We ran WC on Hf$_6$BSnSi (P$\bar{6}$) and found that its near-Fermi-level density of states (DOS, window half-width ≈ 0.2 eV) is 0.512 states/eV per atom.
When NbW$_2$MoSe$_8$ (Pmm2) ((010)-plane biaxial strain: +0.75%) is calculated with r2SCAN+D3(BJ), the elastic strain energy is 1.597 meV per atom and the average in-plane stress (tensile positive) is 1.646 GPa.
We ran DFT (PBEsol) on La$_2$Rh$_2$In (P4/mbm) and found that its volume per atom is 22.5 Å³ per atom.
We ran DFT (PBEsol) on a 2D form of In$_3$Al$_2$GaSe$_6$ (+0.75% in-plane biaxial strain) (remark: doubtful) and found that its IP is 6.15 eV.
When h-BN (P63/mmc) (+2% biaxial strain in the (0001) plane) is calculated with rev-vdW-DF2, the ε$_{zz}$ (z normal to the (0001) plane) is 0.326 %.
When WCrO6 (P4mm) is calculated with DFT (PBE) (remark: without LO-TO splitting), the highest phonon wavenumber at q = 0 (without LO–TO splitting) is 1020 cm⁻¹.
We ran r2SCAN meta-GGA on Sn$_2$ZnO$_3$ (C2/m) ((001)-plane biaxial strain: +1%) and found that its calculated direct gap E$_g$,dir is 1.998 eV.
We ran r2SCAN meta-GGA on ordered Mg$_{0.5}$Zn$_{0.5}$O (R$\bar{3}$m) (ε_[0001] = -0.75%, uniaxial) and found that its calculated direct gap E$_g$,dir is 3.770 eV. In experiments on Mg0.5Zn0.5O (alloy, P63mc), the band gap is 4.5 eV (film).
We ran MACE-MPA-0 (machine-learned potential) on K$_2$TaBiO$_6$ (P4/mmm) and found that its wavenumber of the lowest-lying optical phonon at the Brillouin zone centre (negative if imaginary) is -154.2 cm⁻¹.
When a 2D form of HfZrSn$_2$Se$_8$ (uniaxially strained in-plane by -2.4%, normal to a shortest lattice vector) is calculated with DFT (PBEsol) (remark: without LO-TO splitting), the highest phonon wavenumber at q = 0 (without LO–TO splitting) is 246 cm⁻¹.
We ran SevenNet-0 (machine-learned potential) on ordered Hf$_{0.5}$Zr$_{0.5}$N (P4/mmm) (at p = 6 GPa) and found that its volume per atom is 11.7 Å³ per atom.
We ran DFT (PBE) on YGa$_3$N$_4$ (C2/m) and found that its volume per atom is 11.4 Å³ per atom.
When CsAgF$_2$ (R$\bar{3}$m) is calculated with PET-MAD-S 1.6 (machine-learned potential), the G$_{VRH}$ is 9.20 GPa, the modulus of elasticity (Hill average) is 25.84 GPa, the elastic constant C$_{11}$ is 64.48 GPa, the elastic constant C$_{12}$ is 52.40 GPa, the elastic constant C$_{13}$ is 31.75 GPa and the elastic constant C$_{33}$ is 54.34 GPa.
When B3 AlP is calculated with SevenNet-l3i5 (machine-learned potential), the G$_{VRH}$ is 41.53 GPa, the modulus of elasticity (Hill average) is 107.3 GPa, the elastic constant C$_{11}$ is 120.3 GPa, the elastic constant C$_{12}$ is 68.93 GPa, the elastic constant C$_{44}$ is 57.26 GPa and the Poisson's ratio ν$_H$ in the Hill approximation is 0.292.
When CaCu2O4 (I41/a) (-4.5% biaxial strain in the (001) plane) is calculated with DFT (PBEsol), the elastic strain energy is 30.93 meV per atom and the average in-plane stress (tensile positive) is -10.43 GPa.
We ran SevenNet-l3i5 (machine-learned potential) on Na$_2$GeO$_3$ (Cmc2$_1$) ((001) biaxial strain, ε$_∥$ = +2.25%, ε$_⊥$ = 0) and found that its elastic strain energy is 5.917 meV per atom and its average in-plane stress (tensile positive) is 2.723 GPa.
When alpha-AuO$_2$F$_6$ (at p = 1.5 GPa) is calculated with vdW-DF-C09 (remark: doubtful: the average over energy may be far from the value at the Fermi level itself, and can even change the other way), the near-Fermi-level density of states (DOS, window half-width ≈ 0.2 eV) is 0.882 states/eV per atom.
When SbP4TaO10 (Pc) is calculated with DFT (PBE) (remark: without LO-TO splitting), the highest phonon wavenumber at q = 0 (without LO–TO splitting) is 971 cm⁻¹.
We ran SevenNet-0 (machine-learned potential) on AlNbO$_4$ (P$\bar{4}$m2) (remark: without LO-TO splitting) and found that its highest phonon wavenumber at q = 0 (without LO–TO splitting) is 700 cm⁻¹.
We ran TPSS on TiNbCo$_4$ (F$\bar{4}$3m) ((111)-plane biaxial strain: +1.2%) and found that its net magnetic moment μ is 0.24 μB per atom.
We ran DFT-LDA on a 2D form of As (remark: doubtful: it relaxed to a cell whose proportions differ from the given one's by over 8%) and found that its mean 2D Young's modulus is 46.89 N/m.
We ran DFT (PBEsol) on a 2D form of TiReS$_2$Se$_2$ and found that its mean NN distance is 2.411 angstrom, its vertical height h between the lowest and highest atoms is 3.195 angstrom, its unit cell dimension a is 3.224 angstrom, its length of lattice vector b is 5.672 angstrom and its mean Ti-site bond distance (CN = 6) is 2.467 angstrom.
We ran DFT (PBEsol) on cubic SrF2 (Fm-3m) (+1.2% biaxial strain in the (110) plane) and found that its volume per atom is 16.2 Å³ per atom. When unstrained SrF2 (Fm-3m) is measured, the volume is 16.26 Å³/atom (diffraction).
We ran GW (G0W0 from PBE) on cubic GeTe and found that its calculated electronic band gap is 0.43 eV. As measured, GeTe (amorphous) has an optical gap of 0.7 eV (amorphous).
We ran DFT (PBEsol) on ZrSi$_7$C$_8$ (P3m1) and found that its average electron effective mass is 1.00 mₑ.
We ran SevenNet-0 (machine-learned potential) on ZrGe$_2$SiO$_8$ (P3) and found that its volume per atom is 20.2 Å³ per atom.
When Ge$_2$N$_2$O (Cmc2$_1$) is calculated with DFT (PBEsol), the unit cell dimension a is 9.344 angstrom, the length of lattice vector b is 5.783 angstrom, the lattice constant c is 5.127 angstrom, the ρ is 4.539 g/cc and the mean NN distance is 1.790 angstrom. Experiment gives it a = 9.312, b = 5.755, c = 5.105 Å (diffraction, on the paper's own axes).
When ScRh6C2S2 (Pm) (on the lattice of ScRh6C2Se2) is calculated with DFT (PBE), the near-Fermi-level density of states (DOS, window half-width ≈ 0.4 eV) is 0.595 states/eV per atom.
When PbLa$_2$HfO$_6$ (P2$_1$/c) is calculated with DFT-LDA (remark: doubtful), the hole conductivity effective mass (directional harmonic mean) is 0.919 mₑ.
When ZrNbCN (P4mm) (ε_[001] = -3%, uniaxial) is calculated with revPBE, the calculated electronic band gap is 0.00 eV.
When GeHf$_5$N$_8$ (Pm) is calculated with DFT (PBEsol) (remark: without LO-TO splitting), the highest phonon wavenumber at q = 0 (without LO–TO splitting) is 882 cm⁻¹.
When ordered Zr$_{0.5}$Ti$_{0.5}$O$_2$ (P2$_1$) is calculated with DFT-LDA, the shortest Zr–neighbor distance in the first coordination shell is 2.023 angstrom and the maximum first-shell bond length around zirconium is 2.193 angstrom.